kesterite Cu2ZnSnSe4 (I-4): calculated and measured properties

### Lattice thermal conductivity at 300 K
| source | value | notes |
|---|---|---|
| PET-OMat-S (machine-learned potential) | 5.449 W/(m K) | calculated |
| r2SCAN | 7.075 W/(m K) | calculated |
| PET-OMAD-S (machine-learned potential) | 6.414 W/(m K) | calculated |
| PET-MAD-S 1.6 (machine-learned potential) | 5.508 W/(m K) | calculated |
| PBEsol | 7.507 W/(m K) | calculated |
| lab | 3.2 W/(m K) | thermal conductivity |
| lab | 3.3 W/(m K) | thermal conductivity, 300 K |

### Lattice constant a
| source | value | notes |
|---|---|---|
| r2SCAN | 5.699 Å | calculated |
| PBE | 5.769 Å | calculated |
| PBEsol | 5.665 Å | calculated |
| lab | 5.693 Å | neutron powder diffraction |
| lab | 5.677 Å | kesterite, X-ray diffraction |
| lab | 5.688 Å | tetragonal |
| lab | 5.682 Å | powder XRD |

### Density
| source | value | notes |
|---|---|---|
| r2SCAN | 5.63 g/cm³ | calculated |
| HSE06 | 5.54 g/cm³ | calculated |
| PBEsol | 5.728 g/cm³ | calculated |
| r2SCAN+rVV10 | 5.72 g/cm³ | calculated |
| PBE | 5.426 g/cm³ | calculated |
| lab | 5.68 g/cm³ | tetragonal |
| lab | 5.689 g/cm³ | tetragonal |

### Highest zone-center phonon (calculated without LO-TO splitting)
| source | value | notes |
|---|---|---|
| r2SCAN | 225.3 cm⁻¹ | calculated |
| PET-OMAD-S+D3(BJ) (machine-learned potential) | 232.3 cm⁻¹ | calculated |
| LDA | 227.9 cm⁻¹ | calculated |
| PBEsol | 221.8 cm⁻¹ | calculated |
| PET-OMat-S (machine-learned potential) | 209.7 cm⁻¹ | calculated |
| vdW-DF2 | 187.8 cm⁻¹ | calculated |
| lab | 236 cm⁻¹ | powder, Raman |

### Lattice constant c
| source | value | notes |
|---|---|---|
| PBEsol | 11.32 Å | calculated |
| r2SCAN | 11.38 Å | calculated |
| PBE | 11.53 Å | calculated |
| lab | 11.329 Å | - |
| lab | 11.353 Å | 300 K, powder XRD |
| lab | 11.33 Å | tetragonal |

### Formation energy
| source | value | notes |
|---|---|---|
| SOGGA | -0.338 eV/atom | calculated |
| PBEsol | -0.369 eV/atom | calculated |
| PBE+D3(BJ) | -0.258 eV/atom | calculated |
| PBE | -0.401 eV/atom | calculated |
| mBEEF | -0.397 eV/atom | calculated |
| RPBE+D3 | -0.39 eV/atom | calculated |
| PET-OMAD-S (machine-learned potential) | -0.367 eV/atom | calculated |
| MACE-MPA-0 (machine-learned potential) | -0.403 eV/atom | calculated |
| SG4 | -0.346 eV/atom | calculated |
| r2SCAN | -0.475 eV/atom | calculated |
| PET-MAD-S 1.6 (machine-learned potential) | -0.478 eV/atom | calculated |
| PET-OMat-S (machine-learned potential) | -0.394 eV/atom | calculated |
| HSE06 | -0.529 eV/atom | calculated |
| LDA | -0.367 eV/atom | calculated |
| lab | -391.91 kJ/mol, or -0.50773 eV/atom | formation enthalpy, 298 K, calorimetry from elements |